First-principles data

At the PET-OMAD-S (machine-learned potential) level, the (001) surface plane of TaAsTe [Immm, orthorhombic] (6.4 Å thick layer) shows an E_surf of 1.16 J m-2.
At the HSE06 hybrid DFT level, vacancy-ordered double perovskite Cs2TeBr6 shows a theoretical width of the largest electronic gap close to EF of 2.739 eV and a theoretical occupied-unoccupied gap of 2.739 eV. Experimentally, it has an optical gap of 2.2 eV (optical).
At the TPSS level, Sc4C3 [I-43d, cubic] shows a theoretical width of the largest electronic gap close to EF of 0.402 eV and a theoretical occupied-unoccupied gap of 0.402 eV.
At the optB88-vdW level, La substituting for Ba in BaRh2Zn2 [I4/mmm] (1 in 5) (remark: doubtful: it includes the strain energy of another functional's geometry) shows a ΔE_sub of -1.24 eV.
At the HSE06 hybrid DFT level, Mg3MoN3 [Cmcm, orthorhombic] shows a theoretical band gap of 0.00 eV.
At the HSE06 hybrid DFT level, In8P7As [Pmmm] shows an electronic density of states near the Fermi level (within about 0.4 eV) of 0.370 states/eV per atom.
According to MS0, the (100) surface plane of HfNbAu [P4/nmm, tetragonal] (8.5 Å thick layer) has an electron work function of 3.76 eV.
At the HSE06 hybrid DFT level, a neutral Zr vacancy in Zr2TiGeO8 [C2/m] (36-atom cell, from the pure elements) shows a defect formation enthalpy ΔHf of 16.93 eV.